DFT results

compound & space group & functional & V/N [Å³ per atom] & expt. \\
\hline
SrCa₄Si₂ & I-4m2 & r²SCAN & 34.5 & - \\
Y₃HfPt₄PbBi₃ & I222 & r²SCAN & 24.4 & - \\
Ac₂Pd₂O₅ & Ima2 & r²SCAN & 15.1 & - \\
Ag₄TiTe₄ & Ama2 & r²SCAN+rVV10 & 24.9 & - \\
Ca₂TiSe₄ & P2₁ & r²SCAN & 26.5 & - \\
Mn₂ReO₆ & P-31m & r²SCAN & 9.9 & - \\
ZnHfO₃ & Pc & r²SCAN & 11.3 & - \\
Mg₃Sc₂Te₆ & Cm & r²SCAN+rVV10 & 31.1 & - \\
BaSiBi2 & P21 & r²SCAN & 34.6 & - \\
Fe₇Mo₃O₁₈ & P4₂/mcm & r²SCAN+U & 11.8 & - \\
Ga₂ZrO₅ & C2/m & r²SCAN & 12.1 & - \\
Ga2SnO3 & P21/m & r²SCAN+rVV10 & 14.6 & - \\
CuInZrTe₄ & P2/m & r²SCAN+rVV10 & 30.4 & - \\
TiO2 & P42/n & r²SCAN & 14.2 & TiO2 (P42/mnm): volume 10.41 Å³/atom (diffraction) \\
TlBiO₄ & I4₁md & r²SCAN & 14.2 & - \\
PbWS₄ & I4₁/a & r²SCAN+rVV10 & 25.1 & - \\
V3SnSb2 & P21/m & r²SCAN & 21.1 & - \\
NbMoMn₃P₅ & Pnnm & r²SCAN+rVV10 & 14.5 & - \\
Hf5Au4In3 & P-43m & r²SCAN & 22.5 & - \\
Nb₂SeS₂ & P1 & r²SCAN+rVV10 & 19.1 & - \\
Mo₃Ge₂ & P6₃/mmc & r²SCAN & 15.7 & - \\
VZn₃ & P4/mmm & r²SCAN & 13.9 & VZn3 (Pm-3m): volume 14.24 Å³/atom (diffraction) \\
T1-Mo₅Si₃ & - & r²SCAN & 14.2 & volume 14.17 Å³/atom (diffraction) \\
CuGePSe & R3m & r²SCAN & 20.3 & - \\
BaGa2GeTe5 & Ima2 & r²SCAN+rVV10 & 33.2 & - \\
BaAu3GaS4 & Pnna & r²SCAN & 26.7 & - \\
Mn5Si3-type Cr₅Si₃ & - & r²SCAN+rVV10 & 12.4 & Cr5Si3 (I4/mcm): volume 12.18 Å³/atom (diffraction) \\
Au₂RuO₃ & Pm & r²SCAN & 14.4 & - \\
AuAl₅Si₄ & Pmma & r²SCAN & 19.4 & - \\
Ba2Sr2MnFeTa2O12 & P-4m2 & r²SCAN & 13.0 & - \\
Mg₂SiO₄ & I4/mmm & r²SCAN & 9.1 & Mg2SiO4 (Pnma): volume 10.37 Å³/atom (295 K, diffraction) \\
Ca₃NiSi₆ & R-3m & r²SCAN & 20.9 & - \\